crystal, space group, case, functional, remark, result, experiment
Ba2AlInO5, Fmm2, -, r2SCAN+D3(BJ), -, largest normal-mode wavenumber at the simulation cell's Brillouin-zone center 822.8 1/cm, -
TiVSi, P4/nmm, +1% uniaxial strain along [100], r2SCAN+rVV10, -, density of states within about 0.2 eV of the Fermi energy 0.504 states/eV per atom, -
Sr2YScAg2Se6, Cm, -, r²SCAN, -, electron effective mass m* 0.49 m0, -
TiNi3Al2, P4/mmm, -, MS1, -, density of states within about 0.2 eV of the Fermi energy 0.717 states/eV per atom, -
V2MoIr, P4/mmm, -, r²SCAN, -, mass density 11.62 g/cm^3; average distance from each atom to its closest neighbor 2.625 angstrom; unit cell dimension a 4.265 angstrom; unit-cell parameter c 3.063 angstrom; Ir-site bond length averaged over the 8 nearest neighbours 2.625 angstrom, -
CdZn4Se3Te2, Imm2, -, vdW-DF-cx, -, computed E_g^dir 0.674 eV, -
Na2CdSTe, P3m1, -, r²SCAN, without LO-TO splitting, maximum zone-center phonon frequency (no LO-TO splitting) 253 1/cm, -
Mg3Sc4Zr, P4/mmm, -, PET-OMat-S (machine-learned potential), -, C44 46.32 GPa; polycrystalline Poisson's ratio ν (Hill average) 0.272; polycrystalline longitudinal elastic wave velocity v_l 5.409 km/s; transverse sound velocity v_t of the polycrystalline aggregate 3.029 km/s; Debye characteristic temperature from elastic data 349.7 K, -
CsRbZnSe, F-43m, -, PBEsol+D3(BJ), without LO-TO splitting, maximum zone-center phonon frequency (no LO-TO splitting) 107 1/cm, -
MgGa2Se3Te, P1, "+1.5% uniaxial strain along [010], other dimensions held", PBEsol, -, computed bandgap 1.60 eV, -
SnSi2, Imma, -, r²SCAN, -, volume 24.3 A^3/atom, -
rock-salt SnTe, -, "-2.25% uniaxial strain along [001], other dimensions held", HISS, -, computed bandgap 0.23 eV, unstrained SnTe (Fm-3m): band gap 0.18 eV
Ruddlesden-Popper K3Zn2F7, -, -, PBEsol, -, lowest optical phonon frequency at Γ (imaginary shown as negative) 62.70 1/cm; average ε_∞ 2.297; polarization-averaged long-wavelength refractive index 1.516; linear birefringence (e-ray index minus o-ray index) -0.010, -
RbNaBe2P2, P4mm, -, WC, -, computed bandgap 0.81 eV, -
Li2GaAlO4, I-4, -, LDA, -, C33 156.2 GPa; C44 87.00 GPa; polycrystalline Poisson's ratio ν (Hill average) 0.292; polycrystalline longitudinal elastic wave velocity v_l 6.951 km/s; transverse sound velocity v_t of the polycrystalline aggregate 3.764 km/s; Debye characteristic temperature from elastic data 578.7 K, -
BaTa2O6, P-31m, -3% biaxial strain in the (11-20) plane, SevenNet-l3i5 (machine-learned potential), -, volume 15.5 A^3/atom, -
Sc2TeS, P63/mmc, -3.6% biaxial strain in the (0001) plane, HSE06, -, computed bandgap 0.00 eV, -
MgCd2S2Te, P3m1, -, HSE06, -, volume 27.7 A^3/atom, -
tetragonal perovskite BaPbO3, -, +1% biaxial strain in the (100) plane, optPBE-vdW, -, volume 16.7 A^3/atom, unstrained BaPbO3 (C2/m): volume 15.47 Å³/atom (diffraction)
Ti2Ru4AgAl3, P4mm, -, r²SCAN, -, mass density 7.968 g/cm^3; average distance from each atom to its closest neighbor 2.592 angstrom; unit cell dimension a 3.047 angstrom; unit-cell parameter c 15.46 angstrom; Ag-site bond length averaged over the 14 nearest neighbours 2.969 angstrom, -
CaAuAl, P4/nmm, -, r2SCAN+SOC, -, volume 21.9 A^3/atom, -
Ba2Zn2BiSbF2, P4mm, -, r²SCAN, -, volume 24.6 A^3/atom, -
K2MnCl4Br2, I4/mmm, -1.2% biaxial strain in the (001) plane, HSE06, -, computed bandgap 1.36 eV, -
Sc2Sb2S3Te3, R-3m, -, TM, -, density of states within about 0.2 eV of the Fermi energy 0.409 states/eV per atom, -